DFT results

crystal & space group & system & experiment & method & remark & V/N [Å³/atom] \\
\hline
Mo2Ru5Co & Amm2 & - & - & MACE-MPA-0 (machine-learned potential) & - & 14.0 \\
monoclinic Nb8CN7 & C2/m & ε_[100] = +1%, uniaxial & - & DFT-PBEsol & - & 10.5 \\
Fe4Co3Ni & P4/mmm & +1% uniaxial strain along [110] & - & MACE-MPA-0 (machine-learned potential) & - & 11.7 \\
cubic MoPtSi & F-43m & - & - & DFT-PBEsol & - & 16.8 \\
Al4Se3S & P3m1 & -1% biaxial strain in the (0001) plane & - & DFT (LDA) & - & 22.9 \\
GeSi3O8 & P321 & +2% biaxial strain in the (0001) plane & - & rigid-ion Morse (force field) & doubtful & 18.2 \\
orthorhombic HfTiO4 & Pmn2_1 & - & - & DFT-PBE & - & 19.0 \\
ScNbSi & Fmmm & - & - & DFT (r2SCAN) & - & 17.6 \\
trigonal Si2CGe & P3m1 & ε_[0001] = -1.2%, uniaxial & - & GFN1-xTB (tight binding) & - & 16.5 \\
cubic GeS & Fm-3m & - & GeS (Pnma): volume = 20.48 Å³/atom (diffraction) & DFT (LDA) & - & 18.5 \\
monoclinic Li2TaNbO6 & C2 & under biaxial strain of +2% in the (100) plane & - & DFT (r2SCAN) & - & 12.4 \\
monoclinic MgCd7O8 & Pm & - & - & DFT-PBE & - & 16.6 \\